Calculated properties

According to DFT (PBEsol), NiPt₂Mg (#123) (ferromagnetic order) has a volume of 13.9 Å³/atom.
According to rVV10, C₆H₂F₄O₂ (#14) has a volume of 10.4 Å³/atom.
According to DFT (PBEsol), Sn₅Al₂Ti₄Ge (#8) has a volume of 18.6 Å³/atom.
At the SevenNet-0 (machine-learned potential) level, RuMn₄Hf₅ (#123) shows a volume of 15.9 Å³/atom.
At the DFT (PBEsol) level, Ta₂WSi₂C₅ (#160) shows a volume of 12.2 Å³/atom.
According to DFT (r2SCAN), Cr₂InAlO₈ (#164) has a volume of 14.2 Å³/atom.
According to r2SCAN+D3(BJ), C₁₂Cl₈N₄O₂ (#12) has a volume of 15.8 Å³/atom.
At the PET-OMAD-S (machine-learned potential) level, Ga₅N₃As₂ (#160) shows a volume of 15.3 Å³/atom.
According to DFT (r2SCAN), Cd₅OTe₄ (#119) (under an applied pressure of 1.5 GPa) has a volume of 29.3 Å³/atom.
According to DFT (PBEsol), MoCdF₆ (#194) has a volume of 16.8 Å³/atom.
According to DFT (PBEsol), Pt₈Ti (#139) (-0.5% uniaxial strain parallel to [001]) has a volume of 14.9 Å³/atom. Experimentally, unstrained Pt8Ti (I4/mmm) has a volume of 14.96 Å³/atom (diffraction).
According to SCAN, L12 trinickel silicide has a volume of 10.3 Å³/atom.
According to hybrid DFT (HSE06), SrMgO₄ (#12) (under an applied pressure of 12 GPa) has a volume of 10.9 Å³/atom.
According to DFT (PBEsol), ZnCdSe4 (P21/c) has a volume of 22.1 Å³/atom.
According to MS-B86bl, PbSnTeSe (Pmm2) (-1.5% uniaxial strain along [100]) has a volume of 31.3 Å³/atom.
According to DFT (PBEsol), RbAu2PSe4 (I222) (+2.25% biaxial strain in the (001) plane) has a volume of 28.7 Å³/atom.
According to DFT (r2SCAN), NiMoTi₂ (#225) has a volume of 14.4 Å³/atom.
According to r2SCAN+rVV10, MnLiRb₂H₆ (#164) has a volume of 14.3 Å³/atom.
At the MACE-MPA-0 (machine-learned potential) level, TiPbH₄ (#166) shows a volume of 11.2 Å³/atom.
At the TM level, SnPd₃ (#225) shows a volume of 15.9 Å³/atom. Experimentally, SnPd3 (Pm-3m) has a volume of 15.61 Å³/atom (diffraction).
At the hybrid DFT (HSE06) level, Ga₃Rh₃Fe₃Ti₂Hf (#44) shows a volume of 13.4 Å³/atom.
According to DFT (r2SCAN), Mn3MoO6 (R-3) has a volume of 11.6 Å³/atom.
At the DFT (PBEsol) level, ZnMnSi (P4/nmm) (remark: not the ground state) shows a volume of 13.3 Å³/atom.
At the MACE-MPA-0 (machine-learned potential) level, ZrAu6Al (P4/mmm) shows a volume of 18.1 Å³/atom.
According to DFT (r2SCAN), Ga₄Na₄As₃P (#1) has a volume of 22.7 Å³/atom.
At the PET-MAD-S 1.6 (machine-learned potential) level, Al4NP2As (Pmm2) shows a volume of 18.0 Å³/atom.
According to DFT (r2SCAN), Ba₂OTe (#129) has a volume of 32.3 Å³/atom. In the lab, it shows a volume of 31.49 Å³/atom (200 K, diffraction).
According to r2SCAN+D3(BJ), C₉H₁₁ClN₂O (#2) has a volume of 9.7 Å³/atom. In the lab, C9H11ClN2O (P-1) shows a volume of 10.41 Å³/atom (293 K, diffraction).
According to SevenNet-0 (machine-learned potential), NbTiF₆ (#225) has a volume of 16.8 Å³/atom.
At the EAM (force field) level, Ti2Mo5 (C2/m) shows a volume of 16.0 Å³/atom.
At the hybrid DFT (HSE06) level, VZnGa (P63/mmc) (remark: doubtful) shows a volume of 15.1 Å³/atom.
According to DFT (r2SCAN), cubic barium silicide has a volume of 25.5 Å³/atom. When BaSi2 (P-3m1) is measured, the volume is 25.20 Å³/atom (diffraction).